| Compound | Space group | Case | Functional | Remark | Volume [Å³/atom] | observed |
|---|---|---|---|---|---|---|
| orthorhombic Ta3W2Si3 | Imm2, no. 44 | - | r²SCAN | - | 15.9 | - |
| Cs2PdF6 | Fm-3m | - | r²SCAN | - | 20.2 | volume = 20.25 Å³/atom (diffraction) |
| triclinic ordered Ba2HgAs0.5P1.5 | P1, no. 1 | ordered Cm structure with 31% unlike-atom pairs | r²SCAN | - | 31.7 | - |
| monoclinic CoPd2NiSi4 | Pm, no. 6 | biaxial ε_∥ = -2%, (001) plane | MACE-MPA-0 (machine-learned potential) | - | 13.0 | - |
| orthorhombic ordered In0.5Ga0.5P0.5Sb0.5 | P2221, no. 17 | biaxial ε_∥ = +1%, (001) plane | PBEsol | - | 27.1 | - |
| monoclinic C14H18Ag2Cl4N2 | C2/m, no. 12 | - | r²SCAN+D3(BJ) | - | 11.1 | - |
| beta-bismuth monoiodide | - | - | rev-vdW-DF2 | - | 40.5 | volume = 39.78 Å³/atom (diffraction) |
| tetragonal Rh8Cu | I4/mmm, no. 139 | 8 GPa | GFN1-xTB (tight binding) | - | 13.7 | - |
| trigonal CsLaZnF6 | P312, no. 149 | - | r²SCAN | - | 21.6 | - |
| rhombohedral In4BSb2As3 | R3m, no. 160 | - | PBEsol | - | 27.8 | - |
| hexagonal Nb2IrAl3 | P63/mmc, no. 194 | - | r²SCAN | - | 15.4 | - |
| rhombohedral MnGeO3 (manganese metagermanate) | R32, no. 155 | - | HSE06 | not the ground state | 10.3 | MnGeO3 (Pbca): volume = 12.20 Å³/atom (diffraction) |
| monoclinic RhZn2Ga | P21/m, no. 11 | biaxial ε_∥ = +0.5%, (001) plane | PET-MAD-S 1.6 (machine-learned potential) | - | 14.1 | - |
| tetragonal Fe8Ag | I4/mmm, no. 139 | - | PET-OMat-S (machine-learned potential) | - | 12.4 | - |
| TiTa2Mo | P4/mmm | - | PBEsol | - | 16.7 | - |
| tetragonal La3Au2 | I4/mmm, no. 139 | - | r²SCAN | - | 28.8 | - |
| tetragonal InB4N5 | I-4, no. 82 | - | GFN1-xTB (tight binding) | - | 7.5 | - |
| beta-Y2NCl3 | C2/m | - | PET-OMAD-S (machine-learned potential) | - | 22.1 | volume = 21.86 Å³/atom (diffraction) |
| Ge4SPoTe2 | Fmm2 | +1.6% biaxial strain in the (001) plane | r²SCAN | - | 27.8 | - |
| rhombohedral AgCrTe2 | R-3m, no. 166 | - | HSE06 | - | 29.1 | - |
| tetragonal Sr2NiH4 | I4/mmm, no. 139 | - | r²SCAN | - | 14.4 | - |
| orthorhombic Ru3Ni | Pmm2, no. 25 | biaxial ε_∥ = +1.5%, (001) plane | LAK | - | 13.7 | - |
| InGa5P2As4 | Pm | - | PET-OMAD-S (machine-learned potential) | - | 22.7 | - |
| tetragonal BaAgCuAs2 | P4/nmm, no. 129 | - | PBEsol | - | 20.6 | - |